DFT results

Nb2S5 (No. 139); SevenNet-l3i5 (machine-learned potential); atomic volume: 35 Å³/atom
Re3B (No. 63), at 6 GPa; PW91; density of electronic states g(E) within roughly 0.2 eV on either side of the Fermi level: 0.548 states/eV per atom
2H-tungsten diselenide, +2% biaxial strain in the (0001) plane; PBE+D3(BJ); strain-induced change in total energy: 10.75 meV atom⁻¹; average of the two in-plane principal stresses (tension taken as positive): 4.358 GPa
W2Mo5CrN8 (Pm), -1% uniaxial strain along [010]; PBEsol; cell length a: 4.907 Å; b-axis lattice constant: 2.792 Å; c: 11.24 Å; density: 10.91 g/cm3; avg. NN distance r_NN: 2.121 Å; shortest center-to-vertex distance in the Mo coordination polyhedron: 2.097 Å
ordered Ga0.5In0.5P0.5As0.5 (No. 160); MACE-MPA-0 (machine-learned potential); atomic volume: 25 Å³/atom
K2Na3Ag3Se4 (No. 8), -2% biaxial strain in the (001) plane; PBE; strain-induced change in total energy: 3.594 meV atom⁻¹; average of the two in-plane principal stresses (tension taken as positive): -0.963 GPa
ordered HTa0.5Nb0.5O3 (No. 155); PBE (remark: doubtful: it includes the strain energy of another functional's geometry); E_f: -1.9 eV/atom
YAlGa2N4 (Cm); PBE; computed E_g (direct): 1.518 eV
rutile manganese(II) fluoride; PBE+U; largest local spin magnetic moment μ_spin: 4.672 μB; vs experiment: ordered moment = 5 μB (rutile, for Mn)
B2 RuAl (Pm-3m), -2.4% biaxial strain in the (001) plane; PBE; atomic volume: 13 Å³/atom; vs experiment: unstrained RuAl (Pm-3m): volume = 13.39 Å³/atom (diffraction)
CuCoW2O8 (No. 15); PBE+U; cell length a: 9.388 Å; b-axis lattice constant: 11.66 Å; c: 5.021 Å; ∠(a, c) of the conventional cell: 92.50 °
AuIn3 (No. 12), -1.5% biaxial strain in the (001) plane; PBEsol; density of electronic states g(E) within roughly 0.2 eV on either side of the Fermi level: 0.397 states/eV per atom; average of the two in-plane principal stresses (tension taken as positive): -0.743 GPa
ordered Ge0.2Si0.8C (No. 156), +1% biaxial strain in the (0001) plane; TPSS; computed bandgap energy: 1.4 eV
CuMnSb (No. 119), -1% uniaxial strain along [001]; PET-OMat-S (machine-learned potential); strain-induced change in total energy: 0.283 meV atom⁻¹; axial stress under uniaxial loading (tensile positive): -0.479 GPa
ordered NiSi0.25Ge0.75 (No. 6), -0.75% biaxial strain in the (010) plane; PBEsol; atomic volume: 13 Å³/atom
NbMoAs2 (No. 187); AM05; atomic volume: 16 Å³/atom
indium(III) telluride, ultrathin sheet, -1% biaxial strain in its plane; PBE+D2; work function: 5.2 eV
beta-Nb2N (P-31m), -3.6% biaxial strain in the (0001) plane, other dimensions held; LDA; strain-induced change in total energy: 75.86 meV atom⁻¹; average of the two in-plane principal stresses (tension taken as positive): -27.91 GPa
TaNb5N6 (Cm); LDA (remark: doubtful: it includes the strain energy of another functional's geometry); E_f: -1.8 eV/atom
WTeO6 (No. 103); PBEsol (remark: doubtful: the gap is so narrow that the bands may be inverted); hole conductivity effective mass (directional harmonic mean): 1.656 m₀
ScNbSn4 (No. 22), +3% biaxial strain in the (010) plane, other dimensions held; revPBE; density of electronic states g(E) within roughly 0.2 eV on either side of the Fermi level: 0.553 states/eV per atom; strain-induced change in total energy: 27.03 meV atom⁻¹; average of the two in-plane principal stresses (tension taken as positive): 5.618 GPa
Sr4RhSbO8 (No. 12); PBEsol; density: 5.916 g/cm3; avg. NN distance r_NN: 2.118 Å; cell length a: 13.08 Å; b-axis lattice constant: 4.003 Å; c: 7.915 Å; ∠(a, c) of the conventional cell: 107.8 °
Y3TiO6 (No. 189), +0.75% biaxial strain in the (0001) plane; MACE-MPA-0 (machine-learned potential); strain-induced change in total energy: 0.747 meV atom⁻¹; average of the two in-plane principal stresses (tension taken as positive): 0.906 GPa
wurtzite aluminum antimonide (No. 186); r2SCAN; lowest zone-center optical phonon frequency (negative if imaginary): 50.42 1/cm
Ru2SnSeS2 (Pc), +3% uniaxial strain along [010]; PBEsol; cell length a: 6.076 Å; b-axis lattice constant: 6.202 Å; c: 6.059 Å; density: 7.266 g/cm3; avg. NN distance r_NN: 2.365 Å; shortest center-to-vertex distance in the S coordination polyhedron: 2.263 Å
GeSi2 (No. 8), -2% uniaxial strain along [010]; Tersoff (force field); strain-induced change in total energy: 3.731 meV atom⁻¹; axial stress under uniaxial loading (tensile positive): -2.825 GPa
Ag2PdSn (No. 6); PBE+SOC (remark: doubtful: it includes the strain energy of another functional's geometry); E_f: -0.2 eV/atom
ordered In0.5Ga0.5O, ultrathin sheet; r2SCAN (remark: doubtful); ionization potential: 7.8 eV
Sc2GaN3 (No. 15); LDA (remark: doubtful: it includes the strain energy of another functional's geometry); energy relative to the ordered Immm structure: 3.521 meV atom⁻¹
gamma-indium monoselenide (No. 160); HSE06; computed E_g (direct): 1.016 eV; vs experiment: smallest direct gap = 1.35 eV (rhombohedral)
MgAu2C2 (P-3m1); PET-OMat-S (machine-learned potential); lowest zone-center optical phonon frequency (negative if imaginary): -122.5 1/cm
OsRhAl2 (No. 225); PBE; computed bandgap energy: 0.0 eV